{"compound": "Ir3In4", "space_group": "R-3m, #166", "method": "HSE06", "computed VBM–CBM gap [eV]": 0.0}
{"compound": "Ca4Ag4Bi3Sb", "space_group": "I4mm, #107", "method": "HSE06", "computed VBM–CBM gap [eV]": 0.0}
{"compound": "TaNb3Mo3Al", "space_group": "R3, #146", "method": "HSE06", "computed VBM–CBM gap [eV]": 0.0}
{"compound": "Mg3Hg2Se5", "space_group": "I-4m2", "system": "+1.5% biaxial strain in the (001) plane, other dimensions held", "method": "MS1", "computed VBM–CBM gap [eV]": 0.8}
{"compound": "ordered Mg0.5Zn0.5O", "space_group": "P3m1, #156", "method": "GW (G0W0 from PBE)", "computed VBM–CBM gap [eV]": 3.6, "measured": "Mg0.5Zn0.5O (alloy, P63mc): band gap 4.5 eV (film)"}
{"compound": "AgCdGaTe2Se", "space_group": "Cc, #9", "system": "under biaxial strain of +3% in the (100) plane", "method": "PBEsol0", "computed VBM–CBM gap [eV]": 1.4}
{"compound": "V2CrS4Se2", "space_group": "P3m1, #156", "system": "+2.25% equibiaxial strain in (0001), other strain components zero", "method": "HSE06", "computed VBM–CBM gap [eV]": 0.0}
{"compound": "ordered Sr0.5Ca0.5PdO3", "space_group": "Amm2, #38", "method": "LAK", "computed VBM–CBM gap [eV]": 1.1}
{"compound": "Ca2Ag2Ni7Au", "space_group": "Pm", "method": "PBEsol", "computed VBM–CBM gap [eV]": 0.0}
{"compound": "Ti2Ni4AlGa", "space_group": "P4/mmm", "method": "HSE06", "remark": "doubtful: it relaxed to a cell whose proportions differ from the given one's by over 8%", "computed VBM–CBM gap [eV]": 0.0}
{"compound": "CdZnPbSe4", "space_group": "I-4, #82", "method": "HSE06", "computed VBM–CBM gap [eV]": 1.1}
{"compound": "C5H5ClIN", "space_group": "P2_1/m, #11", "system": "-1.5% axial strain in the [001] direction", "method": "HSE06+D3", "computed VBM–CBM gap [eV]": 3.1}
{"compound": "2H-molybdenum(IV) telluride", "space_group": "P6_3/mmc, #194", "system": "under biaxial strain of +1.5% in the (11-20) plane", "method": "rVV10", "computed VBM–CBM gap [eV]": 0.7, "measured": "unstrained MoTe2 (2H, P63/mmc): band gap 0.88 eV (300 K, infrared measurement at ambient conditions)"}
{"compound": "TaV5Nb", "space_group": "P-1", "method": "r2SCAN", "computed VBM–CBM gap [eV]": 0.0}
{"compound": "NbNi7", "space_group": "Fm-3m", "system": "on the lattice of NbRh7", "method": "PBEsol+DMFT", "computed VBM–CBM gap [eV]": 0.0}
{"compound": "In2SSe2", "space_group": "Cc, #9", "method": "TPSSh", "computed VBM–CBM gap [eV]": 1.8}